Calculated properties

[r2SCAN meta-GGA] Y2Fe5Ni3B2 (P6mm, no. 183): bulk elastic modulus = 152 GPa
[r²SCAN+rVV10] Na2PtTe2 (Cmc2_1, no. 36): bulk elastic modulus = 31 GPa
[r2SCAN meta-GGA] beryllium telluride (F-43m, no. 216): bulk elastic modulus = 59 GPa; vs measured: bulk modulus 66.8 GPa (zinc blende (B3), powder, 300 K)
[r2SCAN meta-GGA] GdPdZn (P-62m): bulk elastic modulus = 93 GPa
[r2SCAN meta-GGA] Ba10Gd2Y3Cu15O35 (P2/m, no. 10): bulk elastic modulus = 127 GPa
[r2SCAN meta-GGA] YMnAl (Imma, no. 74): bulk elastic modulus = 70 GPa
[r²SCAN+rVV10] AgCdInS3 (Cm, no. 8): bulk elastic modulus = 62 GPa
[r2SCAN meta-GGA] NiRhGe2 (Pmc2_1, no. 26): bulk elastic modulus = 162 GPa
[r2SCAN meta-GGA] YCu4Al8 (I4/mmm): bulk elastic modulus = 114 GPa
[r2SCAN meta-GGA] Sr4IrO6 (R-3c, no. 167): bulk elastic modulus = 106 GPa
[r2SCAN meta-GGA] beta-Mg3As2 (P-3m1): bulk elastic modulus = 59 GPa
[r2SCAN meta-GGA] Mn2Co5SiB2 (P4/mbm, no. 127): bulk elastic modulus = 235 GPa
[r2SCAN meta-GGA] SrRhCd (Pnma, no. 62): bulk elastic modulus = 62 GPa
[r²SCAN+rVV10] β-lead(II) oxide: bulk elastic modulus = 29 GPa; vs measured: bulk modulus 23 GPa (massicot (β-PbO), 298 K, isothermal)
[r²SCAN+U] CuV6O15 (P1, no. 1): bulk elastic modulus = 89 GPa
[r²SCAN+rVV10] La2NiGa (P21/m): bulk elastic modulus = 59 GPa
[r2SCAN meta-GGA] ZrGeSb (P4/nmm, no. 129): bulk elastic modulus = 105 GPa
[r2SCAN meta-GGA] Ba2Bi2O5 (P2_1/c, no. 14): bulk elastic modulus = 48 GPa
[r2SCAN meta-GGA] Co13Ni3 (Amm2): bulk elastic modulus = 225 GPa
[r²SCAN+rVV10] indium arsenide: bulk elastic modulus = 60 GPa; vs measured: bulk modulus 61 GPa
[r²SCAN+U] molybdenum(III) metaphosphate (Cc, no. 9): bulk elastic modulus = 50 GPa
[r²SCAN+rVV10] Ba3BiO6 (P21/c): bulk elastic modulus = 85 GPa
[r2SCAN meta-GGA] C14 Laves phase TiFe2 (P63/mmc): bulk elastic modulus = 146 GPa; vs measured: bulk modulus 193 GPa (powder, energy-dispersive XRD in diamond anvil cell)
[r2SCAN meta-GGA] Bi2Ta3S6 (P6_3/mcm, no. 193): bulk elastic modulus = 76 GPa
[r2SCAN meta-GGA] ZrTi2C3 (P-3m1): bulk elastic modulus = 247 GPa
[r2SCAN meta-GGA] Ti3Co5 (Im-3m, no. 229): bulk elastic modulus = 164 GPa
[r2SCAN meta-GGA] Y2FeAl4Ge2 (I4/mmm, no. 139): bulk elastic modulus = 92 GPa
[r2SCAN meta-GGA] CoNiGa2 (P4/mmm): bulk elastic modulus = 179 GPa
[r2SCAN meta-GGA] Sc3CoP2 (Pnma, no. 62): bulk elastic modulus = 116 GPa
[r2SCAN meta-GGA] Cu4ZnAl (P3m1, no. 156): bulk elastic modulus = 144 GPa
[r2SCAN meta-GGA] Mn2VGa (Fm-3m, no. 225): bulk elastic modulus = 103 GPa
[DFT (PBEsol)] Pd4InSi (Pnma): bulk elastic modulus = 155 GPa